Simulation summary

Crystal	Space group	System	Method	Result	expt.
As₂Te₅	Fdd2, no. 43	-	PBE0-1/3	calculated min. direct gap 2.464 eV	-
zinc-blende InP	-	+1.6% strain applied along the [110] axis	HSE06	calculated min. direct gap 1.269 eV	unstrained InP (F-43m): band gap 1.34 eV (298 K)
zinc-blende SiGe	F4̄3m, no. 216	-	HSE03	calculated min. direct gap 2.417 eV	-
Mg2Zn4Se3Te3	P3m1	-	PBEsol	calculated min. direct gap 0.578 eV	-
Cs₂TiF₄Cl₂	C2/m, no. 12	under biaxial strain of +0.8% in the (001) plane	DSH	calculated min. direct gap 8.179 eV	-
HgGa₂Se₄	P4̄2m, no. 111	-	LDA	calculated min. direct gap 0.835 eV	HgGa2Se4 (thiogallate, I-4): smallest direct gap 1.95 eV (300 K, optical)
Mg₂SSe	P3m1, no. 156	-	HSE03	calculated min. direct gap 3.668 eV	-
Hf₂SnS₂Se₄	P3m1, no. 156	-	HSE06+D3(BJ)	calculated min. direct gap 1.987 eV; reciprocal of the direction-averaged inverse hole effective mass 0.281 m_0	-
In₄GaN₅	R3̄m, no. 166	lattice parameters set to Sc₄GaN₅ values	r2SCAN	calculated min. direct gap 1.492 eV	Ga0.2In0.8N (alloy, P63mc): band gap 0.98 eV (film, 10 K, photoluminescence)
Be₂HgZn₃Te₆	P3m1, no. 156	-	PBEsol0	calculated min. direct gap 2.107 eV	-
Sb2S2Se	R-3m	-	TASK	calculated min. direct gap 1.206 eV	Sb2S2Se (alloy, Pnma): band gap 1.42 eV (film, optical transmission)
wulfenite (PbMoO₄)	I4₁/a, no. 88	at 9 gigapascals	HSE06	calculated min. direct gap 3.282 eV	-
AlB₂As₃	I4̄m2, no. 119	-	MVS	calculated min. direct gap 1.253 eV	-
Mg₂Zn₂SSe₃	P3m1, no. 156	+2% strain applied along the [112̄0] axis	HSE06	calculated min. direct gap 2.613 eV	-
CsInO₂	R3̄m, no. 166	-	M06-HF	calculated min. direct gap 10.89 eV	-
Ag₂CaO₄	I4₁/a, no. 88	-	PBEsol	calculated min. direct gap 1.199 eV	-